Simulation summary

When NaCl-type cerium monosulfide is calculated with MS2, the ⟨vF⟩ is 1.492 10⁵ m/s, the G_Hill is 51.09 GPa, the E_Hill is 129.9 GPa, the stiffness matrix element C11 is 256.2 GPa, the stiffness matrix element C12 is 14.14 GPa and the stiffness matrix element C44 is 26.14 GPa.

We ran rVV10 on L12 Cu3Ag (Pm-3m) (+2% biaxial strain in the (001) plane) and found that its ⟨vF⟩ is 8.565 10⁵ m/s.

When CoAg2Cu (Pmm2) (+3% biaxial strain in the (001) plane) is calculated with DFT (PBEsol) (remark: doubtful), the ⟨vF⟩ is 2.549 10⁵ m/s.

We ran revPBE+D3(BJ) on AgIn (P4/mmm) (+3.6% biaxial strain in the (001) plane) (remark: doubtful) and found that its ⟨vF⟩ is 11.23 10⁵ m/s and its E_strain is 13.43 meV/atom.

When L12 NaPb3 is calculated with WC+SOC (remark: doubtful), the ⟨vF⟩ is 5.129 10⁵ m/s.

We ran DFT (PBE) on L12 LaPd3 (-3% biaxial strain in the (001) plane) and found that its ⟨vF⟩ is 7.067 10⁵ m/s, its E_strain is 19.87 meV/atom and its average in-plane stress (tensile positive) is -5.884 GPa.

When Al2Cu (P-3m1) (+2.4% biaxial strain in the (0001) plane) is calculated with r2SCAN+rVV10 (remark: doubtful), the ⟨vF⟩ is 10.23 10⁵ m/s.

When TiTaN2 (P4/mmm) is calculated with DFT (PBE) (remark: doubtful), the ⟨vF⟩ is 7.785 10⁵ m/s.

We ran DFT-LDA on NaCl-type silver monofluoride and found that its ⟨vF⟩ is 2.239 10⁵ m/s.

When TiS2 (P-3m1) (+2.4% uniaxial strain along [1-100], other dimensions held) is calculated with PBE+D3(BJ), the ⟨vF⟩ is 3.026 10⁵ m/s, the E_strain is 4.503 meV/atom and the tension-positive uniaxial stress is 3.303 GPa.

Measurements on MnS (Fm-3m) at ambient pressure find an ordered moment of 4.54 μB (for Mn, at 4.2 K, by neutron diffraction). We ran DFT (PBE) on MnS (manganese monosulfide) (P63/mmc) (at 5 GPa) and found that its ⟨vF⟩ is 2.693 10⁵ m/s and its maximum site-projected spin moment is 3.522 Bohr magnetons.

Measurements on unstrained MnTe (NiAs type, P63/mmc) find an ordered moment of 5 μB (for Mn). When MnTe (P63/mmc) (+1.5% shear strain between [0001] and [1-100]) is calculated with LDA (VWN), the ⟨vF⟩ is 3.007 10⁵ m/s and the maximum site-projected spin moment is 3.670 Bohr magnetons.

When L12 AuAg3 (Pm-3m) is calculated with DFT (PBE) (remark: doubtful), the ⟨vF⟩ is 10.77 10⁵ m/s.

When InGaAsBi (P3m1) (on the lattice of InGaAsSb) is calculated with DFT (PBE), the ⟨vF⟩ is 3.365 10⁵ m/s.

We ran DFT (PBEsol) on L12 LuGa3 (remark: doubtful) and found that its ⟨vF⟩ is 7.899 10⁵ m/s.

When ordered TiSe0.5S0.5 (Imm2) (+1.5% biaxial strain in the (100) plane) is calculated with DFT (PBE), the ⟨vF⟩ is 2.201 10⁵ m/s, the E_strain is 5.691 meV/atom and the average in-plane stress (tensile positive) is 3.868 GPa.